Benchmark for C8H14Cl2Cu2N4S2 (P21/c)

### Volume
| source | value | notes |
|---|---|---|
| r2SCAN+rVV10 | 11.22 Å³/atom | calculated |
| measured | 11.77 Å³/atom | 296 K, diffraction |